First-principles data

* NaAgMgF4 (sodium silver magnesium fluoride) [Imma]: r²SCAN energy above the convex hull 63 meV atom⁻¹, cohesive energy of the solid 4.09 eV/atom, mass per unit volume 3.98 g cm⁻³
* intermetallic MnAl3 [P42/mnm]: r²SCAN interband ε2 at 3 eV 20, interband ε2 at 5 eV 13
* SrIr2P2 (strontium iridium phosphide) [P3221]: r²SCAN ⟨q_Bader⟩(Sr) 1.44 e, ⟨q_Bader⟩(Ir) -0.50 e, ⟨q_Bader⟩(P) -0.22 e
* Zr3SnC (zirconium tin carbide) [Cmcm]: r²SCAN ⟨q_Bader⟩(Zr) 1.31 e, ⟨q_Bader⟩(Sn) -1.67 e, ⟨q_Bader⟩(C) -2.27 e
* Sr2YS3 (strontium yttrium sulfide) [Fddd]: r2SCAN+rVV10 principal component of the electric field gradient at the yttrium site 0.72 ×10²¹ V/m², quadrupole asymmetry parameter for yttrium 0.31
* Ni4AlSi2 (nickel aluminum silicide) [P21/m]: r²SCAN closest Ni–Si contact distance 2.27 Å, closest Ni–Al contact distance 2.43 Å
* CrMgO12P3Ti [R3c]: r2SCAN+U average Bader volume per Mg atom 5.2 Å^3, average Bader volume per Cr atom 7.5 Å^3, average Bader volume per Ti atom 6.8 Å^3, average Bader volume per P atom 2.8 Å^3, average Bader volume per O atom 15.3 Å^3
* C8H12Li2N2O13 [P21/m]: r2SCAN+rVV10 conduction-band density-of-states effective mass 3.7 m0, 300 K effective density of conduction-band states NC 1.8e+20 cm^-3, splitting between the lowest and second-lowest conduction bands 0.10 eV, mh 13 m0, valence band DOS mass 11 m0, hole effective density of states (Nv) at 300 K 8.7e+20 cm^-3
* intermetallic Ti4NbZn3 [Pmmm]: r²SCAN E_form -0.17 eV/atom
* AlCu2InRh2Ti2 [P-4m2]: r²SCAN interband ε2 at 3 eV 17, interband ε2 at 5 eV 8.9
* Tl2LaTbSe4 (thallium lanthanum terbium selenide) [P2/m]: HSE06 (remark: 4f levels left out) calculated band gap 1.77 eV
* Na2BeGeO4 [P21/c]: r²SCAN average Bader volume per Na atom 8.3 Å^3, average Bader volume per Be atom 1.4 Å^3, average Bader volume per Ge atom 7.9 Å^3, average Bader volume per O atom 16.3 Å^3
* intermetallic LaAu2Bi [P63/mmc]: r2SCAN+rVV10 per-atom electron population of the occupied Bi(6s) states 1.8, mean energy of the filled bismuth 6s states measured from the Fermi level -10.97 eV, per-atom electron population of the occupied Bi(6p) states 3.6, mean energy of the filled bismuth 6p states measured from the Fermi level -2.86 eV
* CaYAuIn [P4mm]: r²SCAN calcium 3d density of states at the Fermi energy per eV per calcium atom 0.33, yttrium 4d density of states at the Fermi energy per eV per yttrium atom 0.78, gold 5d density of states at the Fermi energy per eV per gold atom 0.078, indium 5s density of states at the Fermi energy per eV per indium atom 0.054, indium 5p density of states at the Fermi energy per eV per indium atom 0.52
* SrF2 (strontium fluoride) [P-62m]: r²SCAN cell volume per atom 14.5 A^3/atom; vs observed: SrF2 (Fm-3m): volume = 16.26 Å³/atom (diffraction)
* intermetallic NiRh4CuAl2 [P4/mmm]: r²SCAN spectral reflectance R(λ) at 450 nm 56 %, spectral reflectance R(λ) at 550 nm 60 %, spectral reflectance R(λ) at 633 nm 60 %, spectral reflectance R(λ) at 650 nm 59 %
* TlPaCl5 (thallium protactinium chloride) [C2/c]: r2SCAN+rVV10 closest Pa–Cl contact distance 2.58 Å, closest Tl–Cl contact distance 3.19 Å
* Sr2TiRuO6 (strontium titanium ruthenium oxide) [Fm-3m]: r²SCAN magnetic moment at the Ti site -0.08 μB, magnetic moment at the Ru site 1.12 μB, magnetic moment at the O site 0.10 μB
* NiMn2I6 (nickel manganese iodide) [C2/m]: r2SCAN+U+rVV10 total magnetic moment per atom 0.89 μB per atom
* Ra2YbMoO6 [R-3m]: HSE06 calculated minimum direct energy gap 0.40 eV
* CaCu2GaSi (calcium copper gallium silicide) [Imm2]: r²SCAN DOS at the Fermi level 0.35 per eV per atom
* intermetallic La2Ni2Zn [C2/c]: r²SCAN CIE 1976 lightness 80, CIELAB a* 1, b* coordinate in CIELAB colour space -1, chroma C* 1
* Tl3MoF6 (thallium molybdenum fluoride) [R-3m]: HSE06 magnitude of the largest Mo magnetic moment within atomic spheres 1.77 μB
* AsSn2Te3Y6 [C2/m]: r2SCAN+rVV10 plasma frequency 2.92 eV, RMS Fermi velocity 6.60 ×10⁵ m/s, resistivity–mean free path product (ρλ) 39.0 ×10⁻¹⁶ Ω m², ωp,min 2.68 eV, Drude plasma energy (maximum over directions) 3.09 eV, product of bulk resistivity and mean free path (ρ0λ) along the optimal axis 33.9 ×10⁻¹⁶ Ω m²
* intermetallic HfCo [Immm]: r²SCAN DOS at the Fermi level 0.52 per eV per atom
* intermetallic Rh6IrZn [C2/m], 193Ir Mössbauer spectrum: r²SCAN δIS (Ir, rel. to Ir metal) 0.77 mm/s
* intermetallic Ti6AuAl5 [P2/m]: r²SCAN N(EF) with SOC 0.56 per eV per atom
* CaGeO5Zr [C2/c]: r²SCAN principal component of the electric field gradient at the calcium site 5.91 ×10²¹ V/m², quadrupole asymmetry parameter for calcium 0.63, size of the Ca NMR quadrupolar coupling CQ 5.83 MHz, highest ν_NQR(Ca) 1.20 MHz, principal component of the electric field gradient at the zirconium site -13.5 ×10²¹ V/m², quadrupole asymmetry parameter for zirconium 0.42
* intermetallic Mg3Zr2Ti2 [Cmmm]: r²SCAN plasma frequency 3.15 eV, RMS Fermi velocity 4.00 ×10⁵ m/s, resistivity–mean free path product (ρλ) 24.1 ×10⁻¹⁶ Ω m², ωp,min 2.14 eV, Drude plasma energy (maximum over directions) 3.62 eV, product of bulk resistivity and mean free path (ρ0λ) along the optimal axis 18.3 ×10⁻¹⁶ Ω m²
* AgCuS2 (silver copper sulfide) [Pmmm]: r²SCAN interband ε2 at 3 eV 2.8, interband ε2 at 5 eV 6.0
* Na2Bi2US6 (sodium bismuth uranium sulfide) [C2/m]: r2SCAN+rVV10 conduction-band density-of-states effective mass 7.5 m0, 300 K effective density of conduction-band states NC 5.1e+20 cm^-3, spacing of the two lowest conduction bands in the spin channel of the CBM 0.00 eV, mh 10 m0, valence band DOS mass 7.0 m0, hole effective density of states (Nv) at 300 K 4.6e+20 cm^-3
* LaBiS3 (lanthanum bismuth sulfide) [P21/m]: HSE06 calculated band gap 1.95 eV